First-principles data

- CuInSnSe₄ [I-4]: r2SCAN, at 300 K with vibrations volume at 300 K with vibrations by r2SCAN 27.36 Å³ per atom
- Sr4SnN4 [P-1]: r2SCAN, at 300 K with vibrations volume at 300 K with vibrations by r2SCAN 19.56 Å³ per atom
- FeCo₃ [Fm-3m]: r2SCAN, at 300 K with vibrations volume at 300 K with vibrations by r2SCAN 11.28 Å³ per atom
- NaGe2N3 [Cmc21]: r2SCAN, at 300 K with vibrations volume at 300 K with vibrations by r2SCAN 12.31 Å³ per atom
- PbCr₄S₈ [F-43m]: r2SCAN, at 300 K with vibrations volume at 300 K with vibrations by r2SCAN 20.79 Å³ per atom
- stannite Cu₂ZnSiTe₄: r2SCAN+rVV10, at 300 K with vibrations volume at 300 K with vibrations by r2SCAN 26.43 Å³ per atom
- Ga₂TeS₂ [I4₁md]: r2SCAN, at 300 K with vibrations volume at 300 K with vibrations by r2SCAN 26.33 Å³ per atom
- Gd2Co7-type Y₂Ni₇: r2SCAN, at 300 K with vibrations volume at 300 K with vibrations by r2SCAN 13.97 Å³ per atom
- Rh₄Zn₃Ge [P4/mmm]: r2SCAN, at 300 K with vibrations volume at 300 K with vibrations by r2SCAN 13.46 Å³ per atom
- permingeatite (Cu₃SbSe₄): r2SCAN, at 300 K with vibrations volume at 300 K with vibrations by r2SCAN 22.88 Å³ per atom; vs experiment: volume 22.59 Å³/atom (diffraction)
- LaYAl₄ [F-43m]: r2SCAN, at 300 K with vibrations volume at 300 K with vibrations by r2SCAN 21.63 Å³ per atom
- WC-type VN: r2SCAN, at 300 K with vibrations volume at 300 K with vibrations by r2SCAN 8.56 Å³ per atom; vs experiment: VN (Fm-3m): volume 8.79 Å³/atom (diffraction)